Within PET-OMat-S (machine-learned potential), rock-salt yttrium bismuthide [Fm-3m] is found to have a bulk modulus B of 51 GPa.
AlGaInN3 [P3m1] was studied in LDA, where its hole effective mass m_h* harmonically averaged over directions equals 0.531 m_e.
Within HSE03, a sheet of SnYSbTe4 is found to have a calculated smallest direct gap of 0.809 eV.
Within PET-OMat-S (machine-learned potential), FK3Te [Pm-3m] (ε_biax = +1.2% in the (001) plane) is found to have a total energy per atom referenced to zero strain of 1.168 meV per atom and a mean in-plane stress σ_∥ (positive = tensile) of 0.501 GPa.
Ta2O5 (tantalum pentoxide) [Cmmm] (ε_biax = -1% in the (100) plane) was studied in PBEsol (remark: doubtful), where its electron effective mass m* equals 0.40 m_e.
Within LAK, Ge2Ir3Mo3Si [P-6] (constrained to the Mo3Co3Ge2Si lattice) is found to have a DOS near E_F (about ±0.2 eV) of 0.716 states/eV per atom.
Within PBEsol, BaSi (barium monosilicide) [Cmcm] (ε_biax = +1.5% in the (001) plane) is found to have a largest Ba–ligand distance in the first coordination shell of 4.207 Å and an out-of-plane strain ε_⊥ for the (001) orientation of -0.607 %.
Within GLLB-SC, Si2N2O (disilicon dinitride oxide) [Cmc21] (under uniaxial strain of +2.4% in the [100] direction, other dimensions fixed) is found to have a hole effective mass m_h* harmonically averaged over directions of 1.869 m_e.
NiPtSi2 [Pmn21] (+1% uniaxial strain parallel to [010]) was studied in PBEsol, where its largest Pt–ligand distance in the first coordination shell equals 2.822 Å and its mean lateral strain ε_lat equals -0.345 %.
Within PET-MAD-S 1.6 (machine-learned potential), AlAsInSb [R3m] (constrained to the InGaSbAs lattice) (remark: without LO-TO splitting) is found to have an ω_max(Γ) of 314 1/cm.
ordered Ge0.5Si0.5O2 [C2] (-1.5% uniaxial strain parallel to [100]) was studied in PBEsol (remark: doubtful), where its hole effective mass m_h* harmonically averaged over directions equals 4.732 m_e.
C5Ca4Ni3 [C2/m] was studied in PBE, where its magnetic moment per atom equals 0.00 μ_B/atom.
ordered InBr0.5I0.5 [Cm] (ε_biax = -1% in the (001) plane) was studied in PET-OMAD-S (machine-learned potential), where its total energy per atom referenced to zero strain equals 0.601 meV per atom and its mean in-plane stress σ_∥ (positive = tensile) equals -0.286 GPa.
In the lab, unstrained Si3N4 (P63/m) shows a volume of 10.40 Å³/atom (295 K, diffraction). willemite-II silicon nitride [I-43d] (ε_biax = -4.5% in the (110) plane) was studied in GFN1-xTB (tight binding), where its V/N equals 9.8 Å³ per atom.
ordered MgS0.8Se0.2 [R3m] was studied in PBEsol, where its ρ equals 2.352 g/cc, its average nearest-neighbor distance equals 2.456 Å, its lattice parameter a equals 4.045 Å, its unit cell dimension c equals 49.14 Å and its average distance from the Mg site to its 4 nearest neighbors equals 2.471 Å.
Within PBEsol, Hg2BrI [I4mm] (+3% biaxial strain in the (110) plane) is found to have a lattice parameter a of 4.781 Å, a unit cell dimension c of 11.77 Å, a ρ of 7.513 g/cc, an average nearest-neighbor distance of 2.662 Å, a d_min(Br–first shell) of 2.625 Å and a largest Br–ligand distance in the first coordination shell of 2.625 Å.
ordered HgS0.5Te0.5 [P3m1] was studied in PBEsol, where its bulk modulus B equals 48 GPa.
Within PBE, Al4AsPSb2 [Pm] is found to have a lowest Γ-point phonon frequency excluding acoustic modes (imaginary reported as negative) of 60.46 1/cm.
Within WC, Mg5O6Zn [C2/m] is found to have a calculated smallest direct gap of 3.433 eV.
Within PBE, InGaSn2O6 [R3] is found to have an electron effective mass m* of 1.09 m_e.
When unstrained HfO2 (phase not stated) is measured, the band gap is 5.5 eV (bulk). Within HSE06@PBE, HfO2 [P42/nmc] (+1.5% biaxial strain in the (001) plane, other dimensions held) is found to have a calculated bandgap energy of 6.33 eV.
ordered ZnS0.75Se0.25 [P3m1] (+2% uniaxial strain parallel to [0001]) was studied in GLLB-SC, where its calculated bandgap energy equals 2.90 eV.
Within r2SCAN, C2HfN3Ti4 [R3m] (ε_biax = -1% in the (0001) plane) is found to have an out-of-plane strain ε_⊥ for the (0001) orientation of 0.531 %.
Within PET-OMAD-S (machine-learned potential), a two-dimensional structure of BiGeS4Sb (under an in-plane biaxial strain of +1.6%) is found to have a total energy per atom referenced to zero strain of 3.093 meV per atom and an avg. in-plane σ_2D (tension > 0) of 1.516 N/m.